First-principles data

| Compound | Symmetry | Case | expt. | Theory | Remark | Cell volume per atom [Å3/atom] |
|---|---|---|---|---|---|---|
| TaNiCu2 | Pmmn | - | - | SevenNet-l3i5 (machine-learned potential) | - | 13.0 |
| wurtzite cadmium(II) sulfide | - | - | volume = 25.12 Å³/atom (diffraction) | r²SCAN | - | 25.5 |
| tetragonal Sc$_{4}$BiS$_{3}$ | I4/mmm, No. 139 | under uniaxial strain of +1% in the [110] direction | - | PBEsol | - | 19.6 |
| paramontroseite vanadium(IV) oxide | - | under uniaxial strain of -2% in the [001] direction | unstrained VO2 (Pnma): volume = 11.21 Å³/atom (diffraction) | PET-OMat-S (machine-learned potential) | doubtful: it relaxed to a cell whose proportions differ from the given one's by over 8% | 11.2 |
| Ga2In2P3As | Cc | - | - | HSE06 | - | 23.5 |
| tetragonal Pb$_{2}$FeTaO$_{6}$ (lead ferrotantalate) | P4/mmm, No. 123 | - | - | r²SCAN | not the ground state | 12.9 |
| cubic Mn$_{2}$FeAs | F-43m, No. 216 | under uniaxial strain of +0.5% in the [111] direction | - | PBEsol | - | 11.2 |
| Hf3Ru2Ni | I4/mmm | I4/mmm order with 56% unlike pairs | - | PBEsol | - | 16.2 |
| hexagonal Zr$_{2}$CoAs$_{2}$ | P6$_{3}$/mmc, No. 194 | - | - | PBEsol | - | 16.9 |
| tetragonal La$_{5}$Zn$_{2}$Sn | I4/mcm, No. 140 | - | volume = 31.06 Å³/atom (293 K, diffraction) | PET-OMat-S (machine-learned potential) | - | 30.8 |
| hexagonal GeAs$_{2}$O$_{7}$ | P6$_{3}$/m, No. 176 | - | - | HSE06 | - | 13.8 |
| tetragonal MgK$_{2}$SiSe$_{4}$ | I-42m, No. 121 | - | - | LDA | - | 29.9 |
| tetragonal NbSe$_{2}$ (niobium(IV) selenide) | P4$_{2}$/mnm, No. 136 | - | NbSe2 (P-6m2): volume = 22.24 Å³/atom (diffraction) | HISS | - | 22.9 |
| AgCu2Cl4 | P-42m | at 4 GPa | - | PBEsol | - | 19.9 |
| tetragonal TiNi$_{4}$Zn$_{2}$Ge | P4/mmm, No. 123 | P4/mmm ordering, 67% unlike pairs | - | r²SCAN | - | 12.1 |
| cubic ZrPt$_{7}$ | Fm-3m, No. 225 | under uniaxial strain of +3% in the [111] direction | - | EAM (force field) | - | 16.2 |